Computed values

## Ta2WReS2 (P4mm)
r2SCAN+rVV10 results
mass per unit volume: 13.53 g/cm^3
ΔE vs. competing phases: 347 meV/atom
cohesion energy: 7.00 eV/atom
DOS at the Fermi level: 0.69 per eV per atom

## rhombohedral lithium hexafluoromanganate(IV) (Li2MnF6) (R32)
r2SCAN meta-GGA results
V/N: 31.4 Å³/atom
observed: Li2MnF6 (P-3m1): volume = 10.44 Å³/atom (diffraction)

## triclinic BaGa2SiTe6 (P1)
r2SCAN+rVV10 results
mass per unit volume: 5.35 g/cm^3
ΔE vs. competing phases: 15 meV/atom
cohesion energy: 3.47 eV/atom

## monoclinic CuNa3O8P2 (C2/m)
r2SCAN meta-GGA results
theoretical energy band gap: 0.85 eV